Calculated properties

Formula & Symmetry & Case & Theory & Result & measured \\
\hline
Al2In2HgCdO8 & Pm & -1.6% (001) biaxial strain & GGA-PBE & lattice constant a 5.712 Å; lattice constant b 3.298 Å; lattice constant c 9.520 Å; density 6.848 g/cm³; mean distance to the nearest neighbour 2.017 Å; shortest distance from In to its first shell of neighbours 2.168 Å & - \\
Ca2CrAs2O9 & P21/m & - & PBE+U & lattice constant a 8.085 Å; lattice constant b 5.842 Å; lattice constant c 8.522 Å; β of the conventional cell 112.3 ° & - \\
In4Se3 & Pnnm & - & GGA-PBEsol & lattice constant a 12.28 Å; lattice constant b 14.86 Å; lattice constant c 4.146 Å; density 6.112 g/cm³; mean distance to the nearest neighbour 2.720 Å; shortest distance from Se to its first shell of neighbours 2.643 Å & a = 15.287, b = 12.306, c = 4.08 Å (powder X-ray diffraction, on the paper's own axes) \\
SnGe3 & C2/m & - & GGA-PBEsol & lattice constant a 13.82 Å; lattice constant b 4.174 Å; lattice constant c 7.244 Å; density 5.429 g/cm³; mean distance to the nearest neighbour 2.507 Å; β of the conventional cell 99.84 ° & - \\
K4HBr3 & P4/mmm & - & GGA-PBEsol & lattice constant a 4.562 Å; lattice constant c 12.74 Å; density 2.488 g/cm³; mean distance to the nearest neighbour 3.099 Å & - \\
hexagonal lanthanum chloride & - & at 6 gigapascals & r²SCAN & lattice constant a 7.078 Å; lattice constant c 4.344 Å; density 4.322 g/cm³; mean distance to the nearest neighbour 2.847 Å; shortest distance from Cl to its first shell of neighbours 2.847 Å; longest distance from Cl to its first shell of neighbours 2.909 Å & LaCl3 (P63/m) at ambient pressure: density 3.84 g/cm³ (298 K); LaCl3 (hexagonal, P63/m) at ambient pressure: a = 7.483, c = 4.364 Å \\
TiSeTe & P-6m2 & +1.5% biaxial strain in the (0001) plane & rev-vdW-DF2 & lattice constant a 3.636 Å; lattice constant c 13.02 Å; density 5.667 g/cm³; mean distance to the nearest neighbour 2.697 Å; shortest distance from Ti to its first shell of neighbours 2.621 Å; longest distance from Ti to its first shell of neighbours 2.772 Å & unstrained TiSeTe (CdI2 type, P-3m1): density 5.79 g/cm³ (X-ray diffraction) \\
GeAs2STe3 & - & free-standing 2D crystal & LDA & lattice constant a 3.906 Å; mean distance to the nearest neighbour 2.715 Å; height between the outermost atoms 9.773 Å & - \\
GaCu2Gd2 & Cmce & - & PBE+U & lattice constant a 5.448 Å; lattice constant b 9.716 Å; lattice constant c 7.782 Å & - \\
LaScO3 (lanthanum scandate) & P3m1 & at 4 gigapascals & r²SCAN & lattice constant a 3.675 Å; lattice constant c 5.758 Å; density 5.718 g/cm³; mean distance to the nearest neighbour 2.185 Å; shortest distance from La to its first shell of neighbours 2.326 Å; longest distance from La to its first shell of neighbours 2.475 Å & LaScO3 (perovskite, Pnma) at ambient pressure: density 5.786 g/cm³ (from unit-cell volume) \\
HgCd2Te3 & I-4m2 & -2.4% (001) biaxial strain & GGA-PBEsol & lattice constant a 4.500 Å; lattice constant c 20.03 Å; density 6.618 g/cm³; mean distance to the nearest neighbour 2.800 Å; shortest distance from Hg to its first shell of neighbours 2.807 Å; longest distance from Hg to its first shell of neighbours 2.807 Å & - \\
YLa & P-6m2 & at 8 gigapascals & LDA & lattice constant a 3.352 Å; lattice constant c 5.471 Å; density 7.108 g/cm³; mean distance to the nearest neighbour 3.351 Å; shortest distance from Y to its first shell of neighbours 3.351 Å; longest distance from Y to its first shell of neighbours 3.352 Å & - \\
Au2LiNaGe2 & Imm2 & +1.6% (100) biaxial strain & r²SCAN & lattice constant a 4.242 Å; lattice constant b 7.042 Å; lattice constant c 7.717 Å; density 8.198 g/cm³; mean distance to the nearest neighbour 2.685 Å; shortest distance from Li to its first shell of neighbours 2.984 Å & - \\
Ag3PdMn10 & P63/mmc & - & GGA-PBE & lattice constant a 7.900 Å; lattice constant c 8.576 Å & - \\
Sn2TiS6 & P-3m1 & -0.8% (0001) biaxial strain & PBE+D3(BJ) & lattice constant a 3.549 Å; lattice constant c 17.26 Å; density 4.212 g/cm³; mean distance to the nearest neighbour 2.518 Å; shortest distance from Sn to its first shell of neighbours 2.550 Å; longest distance from Sn to its first shell of neighbours 2.551 Å & - \\
AgK5S3 & P-62m & +1.5% (0001) biaxial strain & GGA-PBE & lattice constant a 8.706 Å; lattice constant c 4.735 Å; density 2.135 g/cm³; mean distance to the nearest neighbour 2.920 Å; shortest distance from S to its first shell of neighbours 2.543 Å; longest distance from S to its first shell of neighbours 2.543 Å & - \\
CrNb2CN2 & Immm & +1.2% biaxial strain in the (001) plane & GGA-PBEsol & lattice constant a 3.101 Å; lattice constant b 4.334 Å; lattice constant c 9.108 Å; density 7.539 g/cm³; mean distance to the nearest neighbour 2.121 Å; shortest distance from N to its first shell of neighbours 2.103 Å & - \\
PtCo2Fe3 & P2/m & +0.75% (001) biaxial strain & GGA-PBE & lattice constant a 2.608 Å; lattice constant b 3.861 Å; lattice constant c 7.516 Å; density 10.66 g/cm³; mean distance to the nearest neighbour 2.454 Å; shortest distance from Pt to its first shell of neighbours 2.608 Å & - \\
RuH3 & R-3c & - & GGA-PBE & lattice constant a 4.360 Å; lattice constant c 9.445 Å; density 6.669 g/cm³; mean distance to the nearest neighbour 1.744 Å & - \\
Ge2Ga2Se5 & P-3m1 & at 2 GPa & rev-vdW-DF2 & lattice constant a 3.805 Å; lattice constant c 15.31 Å; density 5.875 g/cm³; mean distance to the nearest neighbour 2.635 Å; shortest distance from Ga to its first shell of neighbours 2.512 Å; longest distance from Ga to its first shell of neighbours 2.820 Å & - \\
AlCu2Ag & R3m & at 4.5 gigapascals & r²SCAN & lattice constant a 4.207 Å; lattice constant c 20.72 Å; density 8.217 g/cm³; mean distance to the nearest neighbour 2.511 Å; shortest distance from Cu to its first shell of neighbours 2.410 Å; longest distance from Cu to its first shell of neighbours 3.091 Å & - \\
orthorhombic zinc germanium nitride & - & +4.5% (001) biaxial strain & GGA-PBEsol & lattice constant a 5.705 Å; lattice constant b 6.709 Å; lattice constant c 5.079 Å; density 5.673 g/cm³; mean distance to the nearest neighbour 1.935 Å; shortest distance from Ge to its first shell of neighbours 1.886 Å & ZnGeN2 (Pna21): a = 5.467, b = 6.446, c = 5.191 Å (powder XRD, on the paper's own axes) \\
Pd3Co2Si10 & I4/mmm & +0.8% (001) biaxial strain & GGA-PBEsol & lattice constant a 3.851 Å; lattice constant c 29.09 Å; density 5.528 g/cm³; mean distance to the nearest neighbour 2.381 Å; shortest distance from Co to its first shell of neighbours 2.294 Å; longest distance from Co to its first shell of neighbours 2.344 Å & - \\
Ti2NbHfO8 & Pmmm & +2% (100) biaxial strain & GGA-PBE & lattice constant a 3.034 Å; lattice constant b 6.812 Å; lattice constant c 6.913 Å; density 5.755 g/cm³; mean distance to the nearest neighbour 2.027 Å; shortest distance from Hf to its first shell of neighbours 2.054 Å & - \\